* cubic InLuRh$_2$ (#225): DFT (r2SCAN) heat of formation -0.88 eV atom⁻¹
* monoclinic Rh$_3$Si$_2$Y$_2$ (#12): DFT (r2SCAN) heat of formation -0.97 eV atom⁻¹
* orthorhombic Mn$_2$Ru (#62): DFT (r2SCAN) heat of formation -0.13 eV atom⁻¹
* monoclinic potassium hexabromostannate(IV): DFT (r2SCAN) heat of formation -1.37 eV atom⁻¹; vs expt.: formation enthalpy -1214 kJ/mol (at 298 K, by solution calorimetry)